Calculated properties

HSE06 run on SnLi2Se2Te (Cmc21, no. 36), at 0.5 GPa finished: calculated direct gap E_g,dir = 2.646 eV
r²SCAN run on BiLu5Te4 (Immm, no. 71), on the lattice of Lu5BiSe4 (remark: doubtful) finished: density of states within about 0.2 eV of the Fermi energy = 0.372 states/eV per atom
CHGNet 0.3.0 (machine-learned potential) run on Ga5As2Sb3 (R3m, no. 160), +1.5% biaxial strain in the (0001) plane finished: mean atomic volume = 28 Å^3/atom
PBEsol run on Ni4InCo (Pm, no. 6) finished: mean atomic volume = 12 Å^3/atom
r²SCAN+D3(BJ) run on GeClF3 (Cmc21, no. 36), at 4 GPa finished: mean atomic volume = 15 Å^3/atom
GFN1-xTB (tight binding) run on CuPt-ordered Ga2PAs, at 1 GPa finished: mean atomic volume = 23 Å^3/atom
r²SCAN run on Pt3ScGe (P4mm, no. 99) finished: mean atomic volume = 18 Å^3/atom
r²SCAN-L run on Ag2SrTe2 (C2/c, no. 15) finished: m_h* (harmonic average over directions) = 0.493 m0, ΔE relative to P-3m1 = 57.80 meV atom⁻¹
PET-OMat-S (machine-learned potential) run on Zn13Fe (C2/m, no. 12), +2.4% biaxial strain in the (001) plane finished: mean atomic volume = 15 Å^3/atom; vs lab value: unstrained Zn13Fe (C2/m): volume = 14.66 Å³/atom (293 K, diffraction)
PBEsol run on Pt3Mo (P63/mmc, no. 194) finished: density of states within about 0.2 eV of the Fermi energy = 0.717 states/eV per atom, VRH shear modulus G = 113.1 GPa, Young's modulus (Voigt–Reuss–Hill average) = 301.0 GPa, ΔE relative to Pmmn = 51.85 meV atom⁻¹, Voigt-Reuss-Hill Poisson ratio ν_VRH = 0.331, speed of sound (longitudinal, polycrystalline) = 4.872 km s⁻¹
LDA run on In3Se4 (R-3m, no. 166), at 1 GPa finished: calculated band gap = 0.0 eV; vs lab value: In3Se4 (phase not stated): optical gap = 0.55 eV (approximate, self-doped n-type)
r²SCAN run on NiAs-type magnesium sulphide finished: bulk elastic modulus = 81 GPa; vs lab value: MgS (Fm-3m): bulk modulus = 78.9 GPa (powder, high-pressure equation of state)
LDA run on MgGe2O5 (Cmcm, no. 63) finished: effective mass of electrons = 0.30 m0
optB88-vdW run on Cr2Ti3 (I4/mmm, no. 139) (remark: doubtful: it includes the strain energy of another functional's geometry) finished: formation enthalpy = 0.1 eV atom⁻¹
MACE-MPA-0 (machine-learned potential) run on LuTaO4 (lutetium tantalate) (Cmc21, no. 36) finished: bulk elastic modulus = 134 GPa
MACE-MPA-0 (machine-learned potential) run on YNa2SbO4 (P2/m, no. 10) finished: bulk elastic modulus = 74 GPa
PET-OMat-S+D3(BJ) (machine-learned potential) run on ZrCdTlKS4 (I222, no. 23) finished: VRH shear modulus G = 10.46 GPa, Young's modulus (Voigt–Reuss–Hill average) = 28.01 GPa, Voigt-Reuss-Hill Poisson ratio ν_VRH = 0.338, speed of sound (longitudinal, polycrystalline) = 2.982 km s⁻¹, isotropic aggregate V_S = 1.474 km s⁻¹, θ_D from the mean sound velocity = 168.9 K
rev-vdW-DF2 run on Sn2PtPdS6 (Cm, no. 8) finished: effective mass of electrons = 0.42 m0
rVV10 run on C10H8Br2Cl2N2Pt (P-1, no. 2) finished: minimum optical phonon frequency ω_min at the Γ point (imaginary modes negative) = 39.96 cm^-1
WC run on GaCoV2 (Immm, no. 71) finished: density of states within about 0.2 eV of the Fermi energy = 0.929 states/eV per atom, ⟨v_F⟩ = 2.484 10⁵ m/s
r²SCAN run on C15 Co2Nb (Fd-3m, no. 227), -1.5% uniaxial strain along [001] finished: mean atomic volume = 12 Å^3/atom; vs lab value: unstrained Co2Nb (Fd-3m): volume = 12.95 Å³/atom (diffraction)
HSE06+BSE run on P (R-3m), +2.4% uniaxial strain along [0001] finished: binding energy E_bind of the lowest momentum-direct exciton = 0.862 eV, optical gap (lowest bright exciton) = 3.573 eV, refractive index at λ = 589 nm from the Bethe–Salpeter equation = 2.331; vs lab value: P (Cmce): exciton binding = 0.0097 eV (at 12 K, by infrared magneto-reflection, on a single crystal); unstrained P (yellow, I-43m): refractive index = 2.1168
HSE06 run on In4BNP4 (R3m) (remark: doubtful: it includes the strain energy of another functional's geometry) finished: formation enthalpy = 0.1 eV atom⁻¹
PBEsol+DMFT run on Ti6CuTeSe (P-6) finished: largest persistent d-electron local moment in the paramagnet = 0.156 Bohr magnetons, largest unscreened (instantaneous) d-shell local moment = 1.672 Bohr magnetons, mass enhancement m*/m = 1.225